First-principles data

Calculations on Ru4GeSi3 in R3 with MACE-MPA-0 (machine-learned potential) yield an elastic tensor component C$_{44}$ of 97.07 GPa, an isotropic Poisson ratio (VRH) of 0.240, an aggregate compressional wave velocity V$_{P}$ of 6.041 km s⁻¹, a speed of sound (shear waves, polycrystal) of 3.533 km s⁻¹ and a Debye temperature Θ$_{D}$ from the average sound velocity of 489.2 K.
Calculations on MgZnGe$_{2}$O$_{6}$ in R3, no. 146 with DFT-PBEsol yield an electron band mass of 0.28 m₀.
Calculations on Mg$_{5}$ZnO$_{6}$ in Amm2, no. 38 with DFT-PBEsol yield a calculated direct band gap of 2.930 eV.
Calculations on ErCuNiSi$_{2}$ in I$\bar{4}$m2, no. 119 with DFT-PBE yield a ρ of 7.456 g/cm^3, a mean nearest-neighbor separation of 2.488 angstrom, a cell parameter a of 3.975 angstrom, a c of 9.745 angstrom and an avg. NN distance at the Cu site (4 neighbors) of 2.347 angstrom.
Calculations on rhombohedral Ni$_{3}$S$_{2}$ (+1.2% (11$\bar{2}$0) biaxial strain) with PET-MAD-S 1.6 (machine-learned potential) yield a cell volume per atom of 13.3 Å³/atom. Experiment gives unstrained Ni3S2 (R32) a volume of 13.60 Å³/atom (diffraction).
Calculations on ZrTi7Si8 in Pmmm with DFT (LDA) yield a DOS near E$_{F}$ (about ±0.4 eV) of 0.574 states/eV per atom.
Calculations on Ti2MoS2Se4 in P3m1 with rev-vdW-DF2 yield a ρ of 5.264 g/cm^3, a mean nearest-neighbor separation of 2.491 angstrom, a cell parameter a of 3.407 angstrom, a c of 17.94 angstrom and an avg. NN distance at the Mo site (6 neighbors) of 2.511 angstrom.
Calculations on KLiTaNbO$_{6}$ in R3, no. 146 with hybrid DFT (HSE06) yield a calculated direct band gap of 4.089 eV.
Calculations on vacancy-ordered double perovskite Rb$_{2}$TiCl$_{6}$ with HSEsol yield a calculated direct band gap of 3.475 eV.
With DFT (LDA), we obtain for h-WO$_{3}$ in P6/mmm, no. 191 a speed of sound (shear waves, polycrystal) of 4.293 km s⁻¹ and a Debye temperature Θ$_{D}$ from the average sound velocity of 577.6 K. Measurements on WO3 (phase not stated) find a Debye temperature of 380 K (1 to 55 K, calorimetric, heat capacity).
Calculations on LiInSe2 in I4/mcm with DFT-PBEsol yield an electron band mass of 0.18 m₀.
With DFT-PBEsol, we obtain for AuCuCd₂Si₂ in #22 a ρ of 8.774 g/cm^3, a mean nearest-neighbor separation of 2.652 angstrom, a cell parameter a of 5.291 angstrom, a unit-cell edge length b of 8.180 angstrom, a c of 9.471 angstrom and an avg. NN distance at the Cd site (13 neighbors) of 2.993 angstrom.
With DFT (r2SCAN), we obtain for Zr4Al3C6 in P63/mmc (-1.5% uniaxial strain along [0001]) a cell volume per atom of 12.2 Å³/atom.
With HSE06@PBE, we obtain for BN in P-6m2 (+0.5% uniaxial strain along [11-20]) a calculated direct band gap of 5.814 eV. Measurements on BN (hexagonal (layered), P63/mmc) find a smallest direct gap of 6.42 eV (film, 300 K, photocurrent excitation spectroscopy).
With DFT (LDA), we obtain for Cu2NI in I-4m2 (at 6 GPa) a cell parameter a of 3.490 angstrom, a c of 11.63 angstrom, a ρ of 6.283 g/cm^3, a mean nearest-neighbor separation of 1.970 angstrom, a min. I–1NN distance of 2.513 angstrom and a distance from iodine to the furthest atom in its first coordination sphere of 2.513 angstrom.
With DFT-PBE, we obtain for Nb$_{2}$CN in Pmm2, no. 25 (+2% (100) biaxial strain) a DOS near E$_{F}$ (about ±0.2 eV) of 0.586 states/eV per atom, an average electron speed at the Fermi level of 3.458 10⁵ m/s, a strain energy per atom of 17.88 meV per atom and a mean in-plane stress σ$_{∥}$ (positive = tensile) of 12.19 GPa.
With DFT-PBEsol, we obtain for InAlO$_{3}$ in R3c, no. 161 ((0001) biaxial strain, ε$_{∥}$ = +2%, ε$_{⊥}$ = 0) a calculated bandgap energy of 2.16 eV.
With AM05, we obtain for a sheet of Cu2SeTe a formation energy per atom of -0.04 eV per atom.
With rev-vdW-DF2, we obtain for D019 Ti3Ga in P63/mmc (-0.75% uniaxial strain along [11-20]) a cell volume per atom of 16.0 Å³/atom. Experimentally, unstrained Ti3Ga (P63/mmc) has a volume of 16.54 Å³/atom (diffraction).
Calculations on SnC$_{7}$ in P$\bar{4}$3m, no. 215 with PBE+D3(BJ) yield a cell volume per atom of 8.0 Å³/atom.
Calculations on ordered Si$_{0.5}$Ge$_{0.5}$ in R3m, no. 160 (+2.4% (0001) biaxial strain) with GFN1-xTB (tight binding) yield a cell volume per atom of 23.9 Å³/atom.
With DFT-PBE, we obtain for SrPbTi$_{2}$O$_{6}$ in P4/mmm, no. 123 (+2% (001) biaxial strain) (remark: doubtful) a harmonic mean of the directional hole effective masses of 1.704 m₀.
With DFT-PBE, we obtain for Y₂TiAlO₆ in #225 a total magnetic moment per atom of 0.07 μ_B/atom.
Calculations on LaCrO2S in P4/mmm (on the lattice of LaTiO2S) with DFT-PBE (remark: doubtful) yield a highest spin magnetic moment among all atomic sites of 2.283 μ_B.